DFT results

crystal  space group  system  theory  remark  cell volume per atom [Å3/atom]  measured
tetragonal Ni₉Al₂Si  P4/mmm  -  TM  -  10.7  -
tetragonal W₂Cu₅Pt₇Au₂  I4̄2m  -  PET-OMat-S (machine-learned potential)  -  14.9  -
hexagonal Co₂AgCu₂In  P6̄m2  -  DFT (r2SCAN)  -  14.1  -
cubic TiV₄Mo  F4̄3m  -  AM05  -  14.0  -
orthorhombic PtCo₂PdNi₄  Pmmm  -  EAM (force field)  -  11.8  -
CuInSbS4  Imma  -  SevenNet-0 (machine-learned potential)  -  22.0  -
cubic Mg₂Si  Fm3̄m  under uniaxial strain of +1.6% in the [111] direction  PBEsol+D3(BJ)  -  20.9  unstrained Mg2Si (Fm-3m): volume 21.22 Å³/atom (diffraction)
HfMn3Ga8  P3m1  -  DFT (PBEsol)  -  15.7  -
tetrataenite (NiFe)  -  -  DFT (PBEsol)  -  10.8  volume 11.49 Å³/atom (diffraction)
hexagonal YTeF  P6₃/mmc  -  SevenNet-0 (machine-learned potential)  -  24.9  -
hexagonal Sn₃ZnN₂  P6₃/mmc  -  DFT (PBEsol)  -  16.4  -
monoclinic Sn₃Te₄  C2/m  -  DFT (PBEsol)  -  30.8  -
Cu2MnGeS4  I-42m  -1% biaxial strain in the (001) plane  SevenNet-0 (machine-learned potential)  -  19.2  -
kawazulite (Bi₂Te₂Se)  -  under uniaxial strain of +1.5% in the [112̄0] direction  rVV10  -  34.2  -
RhCo2Ni  Pmm2  -  DFT-LDA  -  11.1  -
BaHSeBr  P63mc  -  DFT (PBEsol)  -  29.4  -
tetragonal Pb₄HgSe₂Te₃  I4mm  -  GFN1-xTB (tight binding)  -  28.0  -
TaCuGa2  P4/mmm  -  hybrid DFT (HSE06)  -  14.7  -
monoclinic SrVI₄  P2/m  -  r2SCAN+D3(BJ)  -  38.6  -
trigonal SrMgAg₂In₂  P3̄m1  -  hybrid DFT (HSE06)  -  25.3  -
hexagonal UCoAl₄  P6̄2m  under uniaxial strain of +1% in the [0001] direction  DFT (PBEsol)  -  16.0  unstrained UCoAl4 (P-62m): volume 16.61 Å³/atom (293 K, diffraction)
Mn14VCo  P4/mmm  -  DFT (r2SCAN)  -  10.6  -
monoclinic Hf₂Ta₃Sb₄  Cm  -  DFT (r2SCAN)  -  22.2  -
trigonal HfTiVTe₆  P3m1  ε_biax = -1.6% in the (0001) plane  r2SCAN+D3(BJ)  -  27.1  -
Ti4InPbN2  P-6m2  -1.2% biaxial strain in the (0001) plane  r2SCAN-L  -  14.7  -
ZrTiPd2Si2  P-4m2  P-4m2 order with 67% unlike pairs  DFT (r2SCAN)  -  18.2  -
hexagonal TiNb₂AlC₂  P6₃/mmc  -  MACE-MPA-0 (machine-learned potential)  -  13.2  -
NbCrMo2C2N2  P-3m1  -  DFT (PBEsol)  -  9.8  -
orthorhombic Sc₄N₂Te₃  Pnma  -  DFT (r2SCAN)  -  22.7  -
monoclinic ordered Sn₀.₅Si₀.₅O₂  Cc  -  rigid-ion Morse (force field)  doubtful: it relaxed to a cell whose proportions differ from the given one's by over 8%  16.5  -
Mg7Se5Te2  R3m  +1% uniaxial strain along [11-20]  PET-OMat-S (machine-learned potential)  -  29.1  -
monoclinic Sr₃CaMg₄O₈  Pm  -  SevenNet-l3i5 (machine-learned potential)  -  13.3  -